Computed values

Calculations on AgAsLu2Se2 (I-4m2) with DFT-PBEsol (remark: without LO-TO splitting) yield a highest-frequency Γ mode without LO–TO splitting of 203 cm⁻¹.
With PET-OMat-S+D3(BJ) (machine-learned potential), we obtain for CdHgTe6Zn4 (P3m1) a lowest optical-branch frequency at the BZ center (negative for an imaginary mode) of 16.71 cm⁻¹.
Calculations on ordered Mg0.2Cd0.8Te0.2S0.8 (Imm2) with r²SCAN+D3(BJ) yield a CBM effective mass of 0.17 m_0.
With optB88-vdW, we obtain for Ag2SSe2Sn (Cmc21) a mean atomic volume of 28 Å³ per atom.
With MS0, we obtain for Ni2P2Sm (Fmmm) (+1% biaxial strain in the (001) plane) (remark: doubtful: the run may have ended in a false, metastable or unconverged electronic or spin state) a largest on-site spin moment of 2.903 μB.
With DFT-HSE06, we obtain for PTi6 (P-31m) a lowest optical-branch frequency at the BZ center (negative for an imaginary mode) of 80.89 cm⁻¹.
With DFT-r2SCAN, we obtain for AcN4VZn2 (I-42m) (-2% uniaxial strain along [001]) a theoretical Eg^dir of 1.693 eV.
In the lab, CaSnO3 (Pm-3m) shows a volume of 10.97 Å³/atom (diffraction). Calculations on calcium stannate (C2/m) with rVV10 yield a mean atomic volume of 14 Å³ per atom.
With DFT-r2SCAN, we obtain for BrCuK2 (Cmcm) a mean atomic volume of 35 Å³ per atom.
Calculations on Al2IrMoRu2 (I4mm) with optPBE-vdW (remark: doubtful) yield a ΔH_mix relative to MoIr3Al2 (P4/mmm) and MoRu3Al2 (P4/mmm) of -20.90 meV/atom.
With WC, we obtain for CuMgYZn (F-43m) a density of states N(E) averaged over approximately EF ± 0.2 eV of 0.555 states/eV per atom and a mean carrier speed at the Fermi energy of 5.205 10⁵ m/s.
Calculations on Co4Ta6TiV (Amm2) with DFT (LDA) yield a density of states N(E) averaged over approximately EF ± 0.4 eV of 0.989 states/eV per atom.
Calculations on HfInLi2Zn2 (I4/mmm) with optB86b-vdW (remark: doubtful: it includes the strain energy of another functional's geometry) yield a ΔH_mix relative to Li2HfZn3 (P4/mmm) and Li2HfIn3 (P4/mmm) of 4.770 meV/atom.
With DFT-r2SCAN, we obtain for Co3GeMn3Si2Zr3 (Imm2) an average bond length from Si to its 8 closest atoms of 2.563 Å.
With DFT-PBEsol, we obtain for AsCuSe (P-3m1) a lowest optical-branch frequency at the BZ center (negative for an imaginary mode) of 49.08 cm⁻¹.
Calculations on S6SnTiZr (P3m1) with GW (G0W0@HSE06) yield a theoretical electronic band gap of 1.6 eV.
With TASK, we obtain for ordered Na0.5Li0.5InTe2 (I-4) (+1.5% shear strain between [001] and [100]) a theoretical Eg^dir of 2.546 eV.
Calculations on Ag3Al5 (Cmm2) with DFT-PBEsol (remark: without LO-TO splitting) yield a highest-frequency Γ mode without LO–TO splitting of 312 cm⁻¹.
With MS0, we obtain for Cu4PdSr (F-43m) a heat of formation of 0.0 eV atom⁻¹.
With DFT-r2SCAN, we obtain for BeS5Zn4 (I-4m2) (+2.4% biaxial strain in the (001) plane) a static relative permittivity of 9.
With DFT-r2SCAN, we obtain for Al4YZn (P-3m1) a theoretical density of 3.888 g cm⁻³, a nearest-neighbor distance averaged over all atoms of 2.771 Å, a cell length a of 5.551 Å, a lattice parameter c of 8.394 Å and an average nearest-neighbor distance at the 16-coordinate Zn site of 3.173 Å.
Calculations on Ca4AsPO (I4mm) with PET-OMat-S+D3(BJ) (machine-learned potential) (remark: without LO-TO splitting) yield a highest-frequency Γ mode without LO–TO splitting of 459 cm⁻¹.
Calculations on N2SrTi (I-42d) with DFT-PBEsol yield a static relative permittivity of 18.
Calculations on B4Nb3Ti (Cm) with DFT-HSE06 yield a lowest optical-branch frequency at the BZ center (negative for an imaginary mode) of 236.2 cm⁻¹.